Computed values

the reaction Mo(CO)6* + O* → Mo(CO)5* + CO2* on Mo(111) by r2SCAN+rVV10//rev-vdW-DF2 (remark: this method puts whole depositions too far uphill) → reaction energy with each species adsorbed separately -0.64 eV
hexagonal wurtzite ZnO(0001) slab between the Ta-terminated (111) surfaces of two TaN electrodes shorted together, film: 8 cation layers, single domain, electrodes: rock-salt TaN strained to film by r2SCAN+rVV10 (remark: not checked against measurements) → mean out-of-plane polar shift between the cation and anion sublattices in the bulk 0.63 Å
SiF4 on bare θ-TaN(0001) with an Ta outermost layer, non-dissociative adsorption, θ = 1.12 nm⁻² by r2SCAN+rVV10 (remark: the surface is metastable, as it has a lower form; at best metastable, as a reacted form is lower in r2SCAN+rVV10) → E_def(surface) 0.19 eV, adsorbate deformation energy 3.67 eV, interaction energy of the strained adsorbate and surface in the distortion/interaction analysis -5.09 eV, non-local dispersion part of the adsorption energy -0.37 eV, ZPE change on adsorption -0.02 eV, highest harmonic vibrational frequency of the adsorbate 927 1/cm
C2H4 adsorbate on a bare germanium (100) substrate, p(2×2) buckled-dimer surface, non-dissociative adsorption, θ = 0.78 nm⁻² by r2SCAN+rVV10 → shortest adsorbate–surface C–Ge distance 2.02 Å, largest C-C bond length change upon adsorption 0.212 Å, largest Δr(C–H) upon adsorption 0.008 Å
H⁺ attached to O at the 180° (010) DW in polar o-phase Hf0.5Zr0.5O2 (Pca2_1), tetragonal distortion in antiphase across a Pbca-like boundary, polar layers not offset, cation planes alternating along the c axis, net charge +1, defect at nonpolar parent coordinates (0.25, 0.25, 0.25), O site of coordination number 4, 53 Å² of boundary per defect, boundary motion with O traversing the cation plane by HSE06 on r2SCAN+rVV10 geometries (remark: not checked against measurements) → energy barrier for moving the defect-free domain wall over the same wall area 0.849 eV
4H-carborundum (space group P6_3mc), Pd_i by HSE06 (remark: a lower state may be missing; a further charge may be stable; a charge may not be stable; this method missed its lab check) → highest stable charge state 2 e
diamond cubic Si (space group Fd-3m), Zn on Si's site next to interstitial F, charge -1, C1 symmetry by RPBE at r2SCAN's lattice → defect bond length d_F-Si from a single-k-point calculation in the 64-site supercell 1.661 Å
NH2 adsorbed on Al/Ir-terminated IrAl(110) by rev-vdW-DF2 (remark: this method missed its lab check) → E_form using NH3 gas and H2 gas as references -0.53 eV
SiO2 on (111) silicon, Si atom (bonded to 1 O at 1.62 Å, 1 H at 1.65 Å and 2 Si at 2.31 to 2.32 Å; bonded to the added H; 0.6 Å into the Si from the interface) at interstitial H (charge +1; 0.7 Å into the Si from the interface) in a stack by HSE06 ΔSCF (remark: atoms' shifts narrowly missed their lab check; one small model of the interface; the frozen core made Si's shifts 12% too large in test molecules) → Si 2p XPS chemical shift from the mean binding energy inside the defect-free silicon 2.14 eV
B-ditantalum pentoxide, C_Ta, μi = μi(pure element) for every species by r2SCAN with HSE06 band edges (remark: not checked against measurements) → formation energy for EF in the middle of the band gap 8.19 eV, most stable charge state with the Fermi level at midgap -1 e
H* + Ru(C2H5)Cl(CO)3* → C2H6* + RuCl(CO)3* on Al-terminated RuAl(100) by harmonic transition-state theory on rev-vdW-DF2 (remark: this method missed its lab check on barriers; a much lower path may exist) → log10 of the forward rate coefficient in s⁻¹ per surface site at 200 °C, for unit coverages of the reactants -4.6, log10 of the forward rate coefficient in s⁻¹ per surface site at 300 °C, for unit coverages of the reactants -1.6, log10 of the forward rate coefficient in s⁻¹ per surface site at 400 °C, for unit coverages of the reactants 0.5, log10 of the reverse rate constant in s⁻¹ at 300 °C, per site at unit coverages -10.5
amorphous In-Ga-Zn oxide (In:Ga:Zn = 1:3:6), O atom (bonded to 1 Ga and 2 Zn at 1.80 to 1.93 Å), defect-free, quenched sample 4 by LAK on r2SCAN geometries (remark: such values missed their lab check; a learned potential made the glass) → ¹⁷O QCC (C_Q) 4.68 MHz
orthorhombic nickel monosilicide (space group Pnma), He at a vacancy trap on the Ni sublattice, He coordinated by 6 Si and 4 Ni by r2SCAN → d_min(He-Si) 2.26 Å, d_min(He-Ni) 2.60 Å, d(He–V_Ni) with the vacancy at the nearest ideal Ni site 0.27 Å
Mo at the (10-11)[1-210] symmetric tilt grain boundary in hcp Ru, substituting for Ru, 1.52 solute atoms per nm² by r2SCAN + Landauer transport (remark: this method missed its lab check on pure metals' clean boundaries; may not be converged) → additional specific resistance due to the solute 0.033 fΩ m², areal resistance 0.317 fΩ m², average probability of electron reflection 34.0 %, conductance per area from the Landauer formula 1.072 ×10¹⁵ S/m²
initially bare InP(110), after adsorbing 8.2 F per nm², 1.47 nm² cell by r2SCAN+rVV10 (remark: a rebuilt layer, which a real surface needn't reach) → number of back bonds broken in the simulation cell 10
the aqueous cleavage of the Si-O bond of Si(OH)2-O in the ring Si(OH)2O(SiH2O)4 (a cluster model of SiO2) by F⁻, 3 further explicit waters, etchant at 1 mol/L, associative path by ωB97M-V/C-PCM//B3LYP-D4 (remark: this method missed its lab check; the change with temperature is unreliable) → log10 of the reaction rate per bond in 1/s from the Eyring equation at 80 °C with 1 M etchant 4.0
inward diffusion of N at the Ir(100) surface, 1.7 N atoms/nm², from its most stable site on the surface to that up to 2.15 Å deep by r2SCAN+rVV10 + harmonic transition-state theory on rescaled rev-vdW-DF2 geometries and vibrations (remark: the real surface reconstructs, unlike this one; rough, as the saddle is mainly a motion of other atoms) → log₁₀ rate constant (s⁻¹) at 200 °C -14.9, log₁₀ rate constant (s⁻¹) at 300 °C -10.1, log₁₀ rate constant (s⁻¹) at 400 °C -6.7
monoclinic hafnium(IV) oxide, N_i, μ_tot(q = +1) = 0 μB, μ_tot(q = 0) = 1 μB, q = +1 in a metastable atomic configuration by HSE06 + one-dimensional multiphonon theory (remark: a lower electronic state was found; one vibration describes it poorly; the host also self-traps holes; such values missed their lab check badly, and real capture can be far faster) → direct non-radiative multiphonon capture cross-section for holes at 300 K, defect initially in charge state 0 4.5e-18 cm², direct non-radiative multiphonon capture cross-section for holes at 150 K, defect initially in charge state 0 3.9e-18 cm², direct non-radiative multiphonon capture cross-section for holes at 450 K, defect initially in charge state 0 5.3e-18 cm², hole capture coefficient Cp at 300 K by direct multiphonon capture, initial charge state 0 2.9e-11 cm³/s, Ea of the hole-capture cross-section σp(T) around 300 K (initial charge state q = 0) 0.01 eV
tetragonal PbTiO3 (space group P4mm), Co on Ti's site by r2SCAN with HSE06 band edges (remark: less sure for a partly filled d or f shell; the host's gap is unsure; this method missed its lab check) → acceptor ionization energy (0/−) 0.37 eV, (0/−) acceptor level below the conduction band 2.69 eV, (−/2−) double acceptor level above the valence band 1.66 eV, (−/2−) double acceptor level below the conduction band 1.40 eV
removal of one hydrogen atom from an isolated ZnH(SH) molecule to leave Zn(SH) by CCSD(T)//ωB97X-D3(BJ) (remark: not checked against measurements) → dissociation energy at 0 K 3.37 eV
gaseous WOCl4(SMe2), name: tetrachloro(dimethyl sulfide)oxotungsten by B2GP-PLYP-D3(BJ)//ωB97X-D3(BJ) (remark: not checked against measurements; DFT may falsely share the charge between the ion's pieces) → adiabatic ionisation energy (cation relaxes to weakly associated fragments) 8.86 eV
wurtzite-structure GaN containing 4.17 at.% lithium and 8.33 at.% titanium relative to total cations, unstressed, disorder represented by a single Ga42Ti4Li2N48 quasirandom cell by r2SCAN+rVV10 (remark: not checked against measurements) → open-circuit longitudinal sound velocity along the c axis 7.90 km s⁻¹
unimolecular decomposition Rh(CO)(N2)⁻ → N2 + Rh(CO)⁻ in vacuum by ωB97M-V//ωB97X-D3(BJ) (remark: not checked against measurements; unsure, as CCSD(T) disagrees) → ΔE of dissociation at 0 K 1.00 eV
freestanding Al2O3 thin film with (-201) surfaces and 6 cation layers derived from the bulk θ structure (C2/m), hkl relative to a 11.8 Å × 2.9 Å × 5.6 Å cell, unpassivated by r2SCAN+rVV10 (remark: not checked against measurements; the k-mesh can miss a band edge) → mean electron affinity χ of the two faces, referenced to the bulk conduction band minimum 2.69 eV
cubic nickel monoaluminide (space group Pm-3m), (210) facet, outer planes as cut: Ni/Al/Ni/Al at depths of 0.0/0.6/1.3/1.9 Å by RPBE//rev-vdW-DF2 (remark: not checked against measurements) → vacuum work function 4.41 eV [measured: NiAl (Pm-3m): work function = 4.8 eV (single crystal, (110) face)]
bilayer of WSSe (S-W-Se from the bottom) sliding from AbA BaB to AbA CbC stacking, stacking order: bottom → top, anions: uppercase by rev-vdW-DF2 (remark: not checked against measurements) → cell parameter a (kept at the isolated-layer value) 3.234 Å, Δ(V_vac,top − V_vac,bottom) -15.3 mV, switchable P_2D (half the absolute change in vertical dipole per area) 0.068 pC/m
the aqueous cleavage of the Si-O bond of Si(NH2)3-OSiH3 (a cluster model of silicon oxynitride) by HF2⁻, 3 further explicit waters, etchant at 1 mol/L, associative path by LC-ωPBE-D3(BJ)/SMD//B3LYP-D4 (remark: this method missed its lab check; the change with temperature is unreliable; probably overstates the barrier, as another protonated group would leave first) → log10 of the reaction rate per bond in 1/s from the Eyring equation at 80 °C with 1 M etchant -0.3
unimolecular gas-phase decomposition of the rearranged HfH3(SH) monocation to HfH2(SH) + H⁺ by ωB97M-V//ωB97X-D3(BJ) (remark: not checked against measurements) → ΔE of dissociation at 0 K 7.91 eV
the gas-phase dissociative ionization e⁻ + Ru(CO)(PH3) → Ru(PH3)⁺ + CO + 2 e⁻ by B2GP-PLYP-D3(BJ)//ωB97X-D3(BJ) (remark: not checked against measurements; a ground state's spin is unsure) → 0 K thermochemical threshold energy 8.57 eV
NH2/NH-terminated a-Si3N4 (4.3 NH2 nm⁻², 4.3 NH nm⁻²), etch step (*N)SiF3 + H2O(g) → *NH + SiF3(OH)(g) (H2O breaking the last Si-N back bond; once the site has reacted with 2 HF; the site also has a dative bond to *NH2), silicon atom with starting bonds of 1.61, 1.61 and 1.63 Å to fluorine and 1.73 and 2.15 Å to nitrogen, losing the 1.73 Å bond, 1.16 nm² simulation cell by HSE06-D3(BJ)//r2SCAN+rVV10 (remark: not checked against measurements; its edge-sharing tetrahedra may be unusually reactive; one patch of a glass that a learned potential made; one site of one small amorphous model; the surface is metastable, as it has a lower form) → E(separated products) − E(separated reactants) -0.03 eV, ΔE_rxn from isolated reactants to adsorbed products (before desorption) -0.74 eV, desorption energy of the gas-phase product 0.70 eV
the reaction CH3CH2CH3* → CH3CH2CH2* + H* on Si-terminated PtSi(011) (axes b < a < c) by r2SCAN+rVV10//rev-vdW-DF2 (remark: not checked against measurements) → reaction energy with each species adsorbed separately -1.36 eV
gas-phase dissociation MoCp2Br⁺ → MoCpBr + Cp⁺ by ωB97M-V//ωB97X-D3(BJ) (remark: not checked against measurements; a ground state's spin is unsure) → ΔE of dissociation at 0 K 5.69 eV